formula; space group; experiment; method; V/N [Å^3/atom]
Li2VHO2; P-3m1, no. 164; -; r2SCAN; 8.6
Cd2In4Bi; P-1, no. 2; -; r2SCAN; 27.0
ZnBe2Te3; I-4m2, no. 119; -; r2SCAN; 24.6
FrNb3O8; R-3c, no. 167; -; HSE06; 19.4
CuAuSiSe3; Cc, no. 9; -; r²SCAN+rVV10; 21.8
Hf2SnN MAX phase; P63/mmc, no. 194; -; r2SCAN; 16.6
MoO2; I41/a, no. 88; MoO2 (P21/c): volume = 10.83 Å³/atom (diffraction); r2SCAN; 11.0
Pb3Ga4Al6HfO20; C2/m, no. 12; -; r2SCAN; 12.7
HgTe2; P-4m2; -; r²SCAN+rVV10; 31.6
ScAsO3; R-3, no. 148; -; vdW-DF-cx; 14.6
Cs3Bi2V3O12; Cc; -; r2SCAN; 18.0
LiMnF3; Pc, no. 7; -; r²SCAN+U; 11.2
Ba2AgO3; Immm, no. 71; -; PBEsol; 17.6
TaVP4; Cm; -; r2SCAN; 14.8
Be4GeTe5; P3m1; -; r²SCAN+rVV10; 23.4
NiPt3O4; Fmmm; -; r²SCAN+U; 12.3